Simulation summary

Ga$_{3}$PAs$_{2}$ (No. 156), point defect $\mathrm{Ge_{P}}$, +0.5% biaxial strain in the (0001) plane (cubic {111}), 1 in 4 substituted by MACE-MPA-0 (machine-learned potential) -> substitution energy 0.96 eV
fcc gold (1 1 1) surface, 16.5 Å thick by revPBE+D3(BJ) (remark: doubtful: it includes the strain energy of another functional's geometry) -> surface energy per unit area 1.80 J m-2 [experiment: Au (Fm-3m): mean surface energy 1.35 J/m²]
In$_{2}$GaAlO$_{6}$ (11$\bar{2}$0) surface (No. 148), 7.9 Å thick by HSE06@PBE -> calculated band gap 2.94 eV
PdSeS (No. 14), point defect $\mathrm{S_{Se}}^{×}$, 24 atoms per supercell by r2SCAN+rVV10 -> calculated ε(lowest unoccupied) − ε(highest occupied) 0.000 eV
GeSiO4 (P21) by GGA-PBEsol -> enthalpy of formation -2.25 eV/atom
YScAl$_{2}$N$_{4}$ (No. 166) by GGA-PBE -> direction-averaged hole mass m$_{h}$ (harmonic mean) 0.459 mₑ
NiZnAl4 (I422), (100) surface, 6.0 Å film by GGA-PBEsol -> ⟨d$_{NN}$⟩ 2.398 Å, extent of the slab's atomic coordinates along the surface normal 4.739 Å, separation of the closest pair of atoms 2.378 Å
TiMoN$_{2}$ (10$\bar{1}$0) surface (No. 164), 4.9 Å thick by AM05 (remark: doubtful: it includes the strain energy of another functional's geometry) -> surface energy per unit area 2.22 J m-2
Ba$_{3}$Ac (No. 194), point defect $\mathrm{V_{Ac}}^{×}$, Ba-rich environment, 24 atoms per supercell by GGA-PBEsol -> defect formation enthalpy ΔH$_{f}$ 0.85 eV
IrCo2Ni (P3m1), Fe substituting for Ni (next to 6 Co and 6 Ni), 25% Fe by revPBE -> density of states N(E) averaged over approximately E$_{F}$ ± 0.4 eV 1.242 states/eV per atom, spin polarization near the Fermi level -24.06 %, cell spin magnetic moment 18.57 μ_B, max. atomic spin moment m$_{s}$ 2.485 μ_B
FeB-type titanium monosilicide (0 1 0) surface (No. 62), 5.5 Å thick by GGA-PBEsol -> E$_{vac}$ − E$_{F}$ 4.16 eV
InGaSe$_{2}$ (No. 31), two-dimensional crystal, 1-layer slab by MACE-MPA-0+D3(BJ) (machine-learned potential) -> enthalpy of formation -0.49 eV/atom
WMoGeSi$_{3}$ (1 1 0) surface (No. 99), 6.8 Å thick by MACE-MPA-0 (machine-learned potential) -> surface energy per unit area 1.81 J m-2
ZrTa$_{2}$C$_{3}$ (No. 11) by GGA-PBEsol -> atomic volume 11.5 A^3/atom
TiNbGe4 (F222), (110) surface, 8.6 Å film by LDA (remark: doubtful: it includes the strain energy of another functional's geometry) -> surface energy per unit area 2.08 J m-2
alpha-V2O5 (Pmmn), N substituting for O (1-fold site), 10% N by LDA -> calculated widest band gap in the vicinity of the Fermi level 0.420 eV, calculated ε(lowest unoccupied) − ε(highest occupied) 0.000 eV [experiment: undoped V2O5 (orthorhombic layered (Pmmn)): optical gap 2.3 eV (single crystal, 300 K, transmission EELS)]